First-principles data

We ran PET-OMat-S (machine-learned potential) on Ir1 Pt1 (I4_1/amd, No. 141) and found that its formation enthalpy is 0.06 eV/atom.
We ran r²SCAN on Au5 Cu1 (Pmmm, No. 47) and found that its calculated E_g is 0.00 eV.
We ran HISS on Cu2 S4 Sn1 Zn1 (I-4, No. 82) (biaxial ε_∥ = +3.6%, (001) plane) and found that its cell volume per atom is 20.5 Å³/atom. Experiment gives unstrained Cu2 S4 Sn1 Zn1 (I-4) a volume of 20.02 Å³/atom (293 K, diffraction).
When Co1 Pd1 Zr4 (P4/mmm, No. 123) is calculated with r2SCAN+rVV10, the density of states N(E) averaged over approximately E_F ± 0.2 eV is 0.818 states/eV per atom, the spin polarization ratio near the Fermi energy is 4.31 % and the largest on-site spin moment is 1.507 μB.
When Ac1 Na1 Pb2 S4 (I4/mmm, No. 139) is calculated with MACE-MPA-0 (machine-learned potential), the shear modulus (VRH average) is 24.65 GPa, the polycrystalline Young's modulus (Hill) is 63.41 GPa, the second-order elastic constant C11 is 116.3 GPa, the second-order elastic constant C12 is 22.99 GPa, the second-order elastic constant C13 is 20.95 GPa and the second-order elastic constant C33 is 86.46 GPa.
We ran vdW-DF2 on Al1 Mo2 (P-3m1, No. 164) and found that its density of states N(E) averaged over approximately E_F ± 0.2 eV is 0.551 states/eV per atom and its average band velocity magnitude at E_F is 5.471 10⁵ m/s.
When Au1 Cu2 Zn1 (I-4m2, No. 119) is calculated with PET-OMat-S (machine-learned potential), the cell volume per atom is 14.0 Å³/atom.
When CsMg4P2As (P4/mmm) is calculated with PET-MAD-S 1.6 (machine-learned potential), the cell volume per atom is 25.9 Å³/atom.
We ran PBEsol on Cd1 Mg1 S2 (P3m1, No. 156) and found that its calculated E_g is 1.87 eV.
We ran r²SCAN on Bi1 In6 P3 Sb2 (P3m1, No. 156) and found that its cell volume per atom is 30.8 Å³/atom.
When O8 Pb1 Si2 Sn1 (P2/m, No. 10) is calculated with RS-DDH, the calculated E_g is 2.85 eV.
When Ge6 S1 Se4 Te1 (P3m1, No. 156) is calculated with HSE06, the cell volume per atom is 23.6 Å³/atom.